Q: What does r2SCAN give for YNd₂Na₃S₆ (C2/m) (remark: 4f levels left out)?
A: The calculated Eg^dir is 2.84 eV.

Q: What does HSE06 give for Rb3YBi2S6 (C2/m)?
A: The calculated Eg^dir is 2.75 eV, the calculated Eg^SOC is 2.16 eV and the calculated minimum direct band gap with spin-orbit coupling is 2.16 eV.

Task: estimate the r2SCAN result for InNa₆Cl₈ (Fm-3m).
Answer: calculated Eg^dir 0.63 eV

Task: estimate the HSE06 result for NbAgCs₂S₄ (Fddd).
Answer: calculated Eg^dir 3.27 eV and calculated Eg^SOC 3.16 eV

Task: estimate the HSE06 result for NbFeNaSe₃ (P2₁/m).
Answer: calculated Eg^dir 0.93 eV

Measurements on ThCuKS3 (Cmcm) find a band gap of 2.95 eV (optical measurement).
Task: estimate the HSE06 result for ThCuKS₃ (Cmcm).
Answer: calculated Eg^dir 3.03 eV, calculated Eg^SOC 2.98 eV and calculated minimum direct band gap with spin-orbit coupling 3.02 eV

Task: estimate the HSE06 result for Cu3VTe3S (R3m).
Answer: calculated Eg^dir 1.50 eV, calculated Eg^SOC 0.99 eV and calculated minimum direct band gap with spin-orbit coupling 1.50 eV

Task: estimate the r2SCAN+rVV10 result for CuC₈H₁₆S₄Br (I4).
Answer: calculated Eg^dir 2.66 eV

Q: What does HSE06 give for Np₂CrLi₃Se₆ (C2/m)?
A: The calculated Eg^dir is 1.15 eV.

Q: What does HSE06 give for YCsI₄ (C2/c)?
A: The calculated Eg^dir is 4.06 eV, the calculated Eg^SOC is 3.66 eV and the calculated minimum direct band gap with spin-orbit coupling is 3.90 eV.

Task: estimate the HSE06 result for La2ZnTi2O8 (P-4m2).
Answer: calculated Eg^dir 4.15 eV and calculated Eg^SOC 3.94 eV

Q: What does HSE06 give for TmTl₂RbCl₆ (R-3) (remark: 4f levels left out)?
A: The calculated Eg^dir is 5.08 eV.

Task: estimate the HSE06 result for PuThCa₂N₄ (P2/m).
Answer: calculated Eg^dir 1.72 eV

Q: What does HSE06 give for NpNaK₂Se₄ (P2/m)?
A: The calculated Eg^dir is 1.07 eV.

Q: What does HSE06 give for Rb₂Zn(SO₄)₂·6H₂O (P2₁/c)?
A: The calculated Eg^dir is 6.85 eV and the calculated Eg^SOC is 6.84 eV.

Q: What does HSE06 give for C₁₅H₁₄O₅ (P2₁)?
A: The calculated Eg^dir is 4.18 eV and the calculated Eg^SOC is 4.18 eV.

Task: estimate the HSE06 result for Ir₃ScBa₄O₁₂ (R-3m).
Answer: calculated Eg^dir 0.94 eV

Q: What does HSE06 give for Bi₂CeO₄Te (P4/mmm)?
A: The calculated Eg^dir is 0.22 eV.

Q: What does HSE06 give for Rb2HfI5Br (I4mm)?
A: The calculated Eg^dir is 2.92 eV, the calculated Eg^SOC is 2.63 eV and the calculated minimum direct band gap with spin-orbit coupling is 2.63 eV.

Task: estimate the HSE06 result for Cu₂RbFrTe₂ (Cm).
Answer: calculated Eg^dir 1.30 eV, calculated Eg^SOC 1.24 eV and calculated minimum direct band gap with spin-orbit coupling 1.24 eV

Experimentally, AlPO4 (phase not stated) has an optical gap of 8.1 eV.
Task: estimate the HSE06 result for CrVO4-type aluminium phosphate.
Answer: calculated Eg^dir 7.36 eV and calculated Eg^SOC 7.26 eV

Task: estimate the r2SCAN+U+rVV10 result for C₅H₁₁MnNO₆ (Cc).
Answer: calculated Eg^dir 3.71 eV

Q: What does HSE06 give for PbKCsCl₄ (I4mm)?
A: The calculated Eg^dir is 3.46 eV, the calculated Eg^SOC is 2.55 eV and the calculated minimum direct band gap with spin-orbit coupling is 2.55 eV.

Task: estimate the HSE06 result for K2Eu2BiSb (P4mm).
Answer: calculated Eg^dir 1.44 eV

Task: estimate the HSE06 result for U₂ScBa₃O₉ (Cm).
Answer: calculated Eg^dir 2.18 eV

Task: estimate the r2SCAN+rVV10 result for LuAgTe2 (P-3m1).
Answer: calculated Eg^dir 1.54 eV and calculated Eg^SOC 0.60 eV

Q: What does HSE06 give for sulfur monochloride (Fdd2)?
A: The calculated Eg^dir is 3.82 eV and the calculated Eg^SOC is 3.77 eV.

Q: What does HSE06 give for VCuAg₂Te₄ (P-42m)?
A: The calculated Eg^dir is 1.23 eV, the calculated Eg^SOC is 1.03 eV and the calculated minimum direct band gap with spin-orbit coupling is 1.23 eV.

Measurements on MoBi2O6 (Pca21) find a band gap of 2.8 eV.
Task: estimate the HSE06 result for MoBi₂O₆ (Pbca).
Answer: calculated Eg^dir 1.18 eV, calculated Eg^SOC 1.04 eV and calculated minimum direct band gap with spin-orbit coupling 1.23 eV

Task: estimate the HSE06 result for PaCoF₆ (R-3).
Answer: calculated Eg^dir 3.82 eV

Q: What does HSE06 give for ErBaF₅ (C2/c) (remark: 4f levels left out)?
A: The calculated Eg^dir is 9.63 eV.

Task: estimate the r2SCAN result for YLi₂NaCl₆ (R3).
Answer: calculated Eg^dir 5.76 eV